Computed values

As measured, Cr2GaC (P63/mmc) has a = 2.898, c = 12.651 Å (Cr2AlC type).
Q: What does PBEsol give for chromium gallium carbide MAX phase in P6₃/mmc?
A: The unit-cell parameter a is 2.831 Å and the c-axis length is 12.38 Å.

Task: estimate the PBEsol result for a two-dimensional crystal of chromium thiophosphate.
Answer: electron affinity 4.99 eV

Task: estimate the optB88-vdW result for a two-dimensional crystal of Ge₂SSe in Pmc2₁ (1L nanosheet).
Answer: energy of cleavage 0.53 J m⁻²

Task: estimate the PBEsol result for the Al₃Ga₂P₄As (010) surface in Cm (5.8 Å thick film).
Answer: electron affinity 5.18 eV

Task: estimate the r2SCAN result for PtLiNaH₄ in I4̄m2.
Answer: S-wave velocity of the polycrystalline material 1.692 km/s and Debye temperature from elastic wave velocities 250.9 K

Task: estimate the PET-OMAD-S+D3(BJ) (machine-learned potential) result for the (010) surface of K2CuAs in Cmcm (15.2 Å film).
Answer: surface energy per unit area 0.91 J m⁻²

Q: What does PBE give for the (11-20) surface of Pb2SeTe in R-3m (8.8 Å film)?
A: The E_vac − E_VBM is 4.65 eV.

Q: What does optB88-vdW give for a neutral Se vacancy defect (site 1 of 4) in MoNbSe₄ in P3̄m1 (cell size N_atoms = 36) (remark: doubtful)?
A: The electronic DOS in a window of about ±0.4 eV centered on the Fermi energy is 0.388 states/eV per atom.

Task: estimate the r2SCAN result for Nb substituting for Zr in monoclinic ZrO2 in P21/c (25% Nb).
Answer: cell spin magnetic moment 1 μB and highest spin magnetic moment among all atomic sites 0.715 μB

Task: estimate the PBEsol result for the (110) surface of Ta2V in I4/mmm (9.0 Å film).
Answer: workfunction 4.82 eV

Q: What does PBEsol give for the (11-20) surface of CdZn in P-6m2 (10.2 Å film)?
A: The electronic DOS in a window of about ±0.2 eV centered on the Fermi energy is 0.325 states/eV per atom.

Q: What does PBEsol give for a (100) slab of NiFe₄ (~12 Å slab cut parallel to the {211} planes of the cubic parent structure)?
A: The electronic DOS in a window of about ±0.2 eV centered on the Fermi energy is 1.126 states/eV per atom, the near-EF spin polarization is -41.15 % and the highest spin magnetic moment among all atomic sites is 2.736 μB.

Task: estimate the PBEsol result for Se substituting for P in In3AlP4 in P-42m (under -2.4% of biaxial strain in the (001) plane, 12.5% Se).
Answer: unit-cell parameter a 5.655 Å, c-axis length 6.018 Å, average distance from the dopant site to its 4 nearest neighbors 2.648 Å and change in cell volume per atom 2.069 %

Q: What does PBEsol give for MoTaTi₂C₄ in Cm?
A: The V/N is 10.2 Å^3/atom.

Q: What does PBEsol+D3 give for a neutral Si vacancy defect in bridgmanite (magnesium metasilicate) (cell size N_atoms = 40)?
A: The cell spin magnetic moment is 4 μB and the highest spin magnetic moment among all atomic sites is 0.466 μB.

Q: What does PBE give for Ca substituting for Na in nitratine (NaNO3) in R-3c (1 in 8)?
A: The unit-cell parameter a is 5.139 Å, the c-axis length is 17.21 Å, the average distance from the dopant site to its 6 nearest neighbors is 2.384 Å and the change in cell volume per atom is 0.166 %.

Q: What does LDA give for the (11-20) surface of CdZnTe2 in P3m1 (4.4 Å film)?
A: The electron affinity is 3.08 eV.

Q: What does SevenNet-l3i5 (machine-learned potential) give for PbSb2O6-type strontium metaantimonate?
A: The C44 is 36.20 GPa, the isotropic Poisson ratio (VRH) is 0.287, the polycrystalline longitudinal sound velocity is 5.326 km/s, the S-wave velocity of the polycrystalline material is 2.911 km/s and the Debye temperature from elastic wave velocities is 391.4 K.

Task: estimate the PBEsol result for a neutral Co vacancy defect in Al₂CuCo in P4/mmm (cell size N_atoms = 32).
Answer: electronic DOS in a window of about ±0.4 eV centered on the Fermi energy 0.385 states/eV per atom and highest spin magnetic moment among all atomic sites 0.001 μB

In the lab, bulk SiO2 (P42/mnm) shows an optical gap of 8.75 eV (single crystal, 290 K, optical absorption threshold).
Task: estimate the r2SCAN result for the alpha-quartz silica (0001) surface in P3₂21 (10.9 Å thick film).
Answer: computed lowest direct bandgap 4.549 eV

When Cs2ZrCl6 (Fm-3m) is measured, the volume is 31.50 Å³/atom (diffraction).
Task: estimate the PBEsol result for Cs2ZrCl6 in Fm-3m.
Answer: V/N 30.9 Å^3/atom

Task: estimate the r2SCAN result for Hg₃Ag₃ScZr in Pm.
Answer: V/N 19.9 Å^3/atom

Q: What does PBE+D3(BJ) give for AlGaInP₃ in P3m1?
A: The hole eff. mass (directional harmonic avg.) is 0.250 m_0.

Task: estimate the PBE result for Pb2SeS in P4/mmm (remark: doubtful: the cell and its end members may not have kept one structure).
Answer: ΔH_mix relative to PbS (Fm3̄m) and PbSe (Fm3̄m) 12.82 meV atom⁻¹

When PbSe (Fm-3m) is measured, the formation enthalpy is -102.9 kJ/mol (298 K).
Task: estimate the SCAN result for rock salt lead selenide in Fm3̄m (remark: doubtful: it includes the strain energy of another functional's geometry).
Answer: heat of formation -0.57 eV/atom

Q: What does PET-MAD-S 1.6 (machine-learned potential) give for the (001) surface of Na5Cl3Br2 in C2/m (12.8 Å film)?
A: The surface energy per unit area is 0.25 J m⁻².

Q: What does PW91 give for the (100) surface of Mg5ZnO6 in C2/m (9.0 Å film)?
A: The electron affinity is 2.52 eV.

Task: estimate the LDA result for the zirconium titanate (110) surface in C2/m (3.7 Å thick film).
Answer: E_vac − E_VBM 7.54 eV

Q: What does HSE06 give for CdPbTe₂ in R3m?
A: The computed largest spacing between adjacent energy levels near the Fermi level is 1.007 eV and the computed HOMO-LUMO gap is 1.007 eV.

Task: estimate the PBE result for TiGe₃O₈ in Immm.
Answer: mean bond length at the Ti site for 6-fold coordination 1.960 Å

Task: estimate the PBE result for V substituting for Sn in CdSnTe3 in R3m (1 in 7).
Answer: energy of substitution -0.21 eV

Task: estimate the PBE result for a (001) slab of silver (~10 Å thick, outermost Ag replaced by Fe).
Answer: magnetic moment 1.24 μ_B/atom